rutile GeO2 (P42/mnm), -3% biaxial strain in the (001) plane; LAK; hole mass (harmonic mean over directions): 1.266 m_e; energy relative to the unstrained cell: 24.73 meV/atom; mean in-plane stress, positive in tension: -14.26 GPa
orthorhombic TaMoB4 (Pmmm, no. 47); MACE-MPA-0 (machine-learned potential); lowest optical phonon at the zone centre (negative if imaginary): 71.80 cm⁻¹
SnAsSe3, sheet, +2.4% uniaxial strain in its plane, at right angles to a shortest lattice vector; DFT-PBEsol; energy relative to the unstrained cell: 1.286 meV/atom; uniaxial stress, positive in tension: 0.442 N/m
orthorhombic SrPbHf2O6 (Pmm2, no. 25); LAK; volume: 14.3 Å³ per atom
triclinic Zr2Br5Cl3 (P1, no. 1), -2.4% biaxial strain in the (010) plane; DFT (LDA); energy relative to the unstrained cell: 4.573 meV/atom; mean in-plane stress, positive in tension: -1.162 GPa
ilmenite-type ZnSnO3 (R-3, no. 148), +3% biaxial strain in the (0001) plane, other dimensions held; DFT-HSE06; computed band gap: 2.74 eV; vs lab value: unstrained ZnSnO3 (R-3): optical gap 3.7 eV (at an unstated temperature, by optical absorption)
1T-FeCl2 (P-3m1, no. 164), started as octahedral (1T); r²SCAN+rVV10 (remark: doubtful: it includes the strain energy of another functional's geometry); formation energy: -1.11 eV per atom; vs lab value: FeCl2 (R-3m): formation enthalpy -341.8 kJ/mol (298 K, review of thermochemical data)
monoclinic Sc4TiN4P (Cm, no. 8), -1.5% biaxial strain in the (100) plane; DFT-PBEsol; volume: 11.8 Å³ per atom
orthorhombic LiPdCu (Imma, no. 74), on the lattice of LiAuCu; DFT (LDA); density of states within about 0.2 eV of the Fermi level: 0.329 states/eV per atom
orthorhombic Sr2ZrTiO6 (Pmm2, no. 25); DFT-PBE; computed band gap: 2.38 eV
monoclinic TeSe (C2, no. 5), C2 order with 100% unlike pairs; DFT-PBE; volume: 31.6 Å³ per atom
tetragonal MnFe2Ni9 (P4/mmm, no. 123), -1.5% biaxial strain in the (110) plane; DFT-PBEsol; magnetic moment: 1.19 μB per atom
tetragonal MgZn4S5 (I-4, no. 82); DFT-PBEsol; electron effective mass: 0.19 electron masses
Hf2Ti2AlN3 (P-3m1); PW91; density of states within about 0.4 eV of the Fermi level: 0.297 states/eV per atom
orthorhombic YNbO4 (Cmmm, no. 65), at 7.5 GPa; DFT-PBE; volume: 12.8 Å³ per atom; vs lab value: YNbO4 (C2/c) at ambient pressure: volume 12.22 Å³/atom (diffraction)
monoclinic GeZrO4 (P2_1/m, no. 11); DFT (LDA); computed band gap: 3.29 eV